Computed values

When cubic Ir7Si (space group Fm-3m, cubic) is calculated with HSEsol, the near-Fermi-level density of states (DOS, window half-width ≈ 0.4 eV) is 0.521 states/eV per atom.

We ran AM05 on neutral Li_i in cubic Mg4HfSnO8 (space group F-43m, cubic) (calculated in a cell of 28 atoms) (remark: doubtful) and found that its net spin magnetization integrated over the cell is 0.000 μB and its highest spin moment of any atom is 0.000 μB.

We ran HSE03 on a neutral Ca vacancy (13-fold site) in SrCa3Zn2 (space group P4mm) (24-atom cell) and found that its near-Fermi-level density of states (DOS, window half-width ≈ 0.4 eV) is 0.776 states/eV per atom.

We ran DFT-r2SCAN on Re_Bi (6-fold site) in triclinic BiO2 (space group P-1, triclinic) (1/12 substitution) (remark: doubtful) and found that its energy of substitution is -3.69 eV.

We ran DFT-PBEsol on Bi_Sb in tetragonal Y2Sb (space group I4/mmm, tetragonal) (1/10 substitution) and found that its energy of substitution is 0.59 eV.

We ran DFT-PBEsol on orthorhombic Zr2IrPtSi2 (space group Pmn21, orthorhombic) and found that its bulk modulus B0 is 210 GPa.

When trigonal ZrNbMn4 (space group P-3m1, trigonal) is calculated with DFT-r2SCAN (remark: doubtful), the spin polarization near the Fermi level is 10.87 %, the highest spin moment of any atom is 3.352 μB, the VRH Poisson's ratio is 0.112, the longitudinal wave velocity of the polycrystalline aggregate is 5.446 km s⁻¹, the transverse sound velocity vt of the polycrystalline aggregate is 3.599 km s⁻¹ and the Debye characteristic temperature from elastic data is 469.0 K.

We ran DFT-HSE06 on tetragonal Ca2AgIn8 (space group P4/mmm, tetragonal) and found that its near-Fermi-level density of states (DOS, window half-width ≈ 0.4 eV) is 0.380 states/eV per atom.

When the (001) surface plane of orthorhombic V2TiO5 (space group Cmcm, orthorhombic) (d_slab = 14.6 Å) is calculated with DFT-HSE06, the theoretical band gap Eg is 1.89 eV.

When the (311) surface plane of cubic CaF2 (space group Fm-3m, cubic) (d_slab = 11.5 Å) is calculated with DFT-PBEsol, the γ_surf is 1.00 J m⁻². As measured, CaF2 (Fm-3m) has a surface energy of 0.45 J/m² (298 K).

When neutral N_i in trigonal CrMoCN (space group P-3m1, trigonal) (calculated in a cell of 32 atoms) is calculated with DFT-r2SCAN, the maximum host-atom displacement is 0.710 angstrom.

We ran SG4 on Zn_Ga (site 6 of 6) in monoclinic Ga6AlP2As5 (space group Cm, monoclinic) (1/12 substitution) (remark: doubtful: it includes the strain energy of another functional's geometry) and found that its energy of substitution is 0.84 eV.

We ran DFT-PBEsol on monoclinic CsAsF4 (space group C2, monoclinic) and found that its atomic volume is 21.0 Å³ per atom. When CsAsF4 (P21) is measured, the volume is 21.10 Å³/atom (diffraction).

When orthorhombic SrRuO3 (space group Imma, orthorhombic) is calculated with MACE-MPA-0 (machine-learned potential), the atomic volume is 12.6 Å³ per atom. Experiment gives SrRuO3 (Pnma) a volume of 12.08 Å³/atom (diffraction).

We ran DFT-r2SCAN on the (010) surface plane of monoclinic Ti2V2C3 (space group C2/m, monoclinic) (d_slab = 7.5 Å) (remark: doubtful: it includes the strain energy of another functional's geometry) and found that its γ_surf is 3.52 J m⁻².

When the (110) surface plane of tetragonal HfTi4C5 (space group I4/mmm, tetragonal) (d_slab = 8.7 Å) is calculated with DFT-PBEsol, the electron work function is 4.36 eV.